Crystal	Space group	Case	Theory	Remark	Result	experiment
CuInSe2	P3m1	-	vdW-DF-cx	-	lowest zone-centre optic mode frequency (negative when imaginary) 33.96 cm-1	-
MnFeBr6	R3	+3.6% biaxial strain in the (0001) plane	DFT-r2SCAN	-	net spin moment 0.12 Bohr magnetons per atom	-
trigonal lithium lead cobalt fluoride (LiPbCoF₆)	P321, #150	-	PBE+U	-	net spin moment 0.15 Bohr magnetons per atom	-
monoclinic GaAl₂P₂As	Cm, #8	-	SevenNet-l3i5 (machine-learned potential)	-	V/N 21.6 Å³/atom	-
tetragonal Ta₂NbCo₉ intermetallic	P4/mmm, #123	uniaxial [110] strain of -0.75%	SevenNet-0 (machine-learned potential)	-	energy relative to the unstrained structure 0.398 meV per atom; uniaxial stress σ (positive in tension) -1.440 GPa	-
orthorhombic tungsten molybdenum sulfide (W₃MoS₈)	Imm2, #44	[100] axis strained by +2%, remaining dimensions unchanged	GFN1-xTB (tight binding)	-	electron band mass 0.77 m_0	-
Janus SnSSe	-	-	GW (G0W0@PBE)	-	calculated energy band gap 1.29 eV	SnSSe (alloy, P-3m1): band gap 1.59 eV (nanostructure, diffuse reflectance)
tetragonal rubidium scandium hydride (RbScH₄)	I4̄m2, #119	-	DFT-PBEsol	-	calculated E_g^dir 2.116 eV	-
orthorhombic HfSi₂O₆	C222, #21	+3.6% shear deformation between [100] and [001]	DFT-PBEsol	-	calculated E_g^dir 5.171 eV	-
tetragonal hafnium niobium titanium oxide (HfNbTi₂O₈)	P4̄m2, #115	-	LAK	-	max. atomic spin moment m_s 0.424 Bohr magnetons	-
InAlN2	P3m1	+1.5% uniaxial strain along [0001]	DFT-PBEsol	doubtful	orientationally averaged electronic relative permittivity ε_r,∞ 6.652	-
rock-salt MnSe	-	-	PET-OMat-S (machine-learned potential)	not the ground state; without LO-TO splitting	highest optical phonon frequency at Γ 141 cm-1	-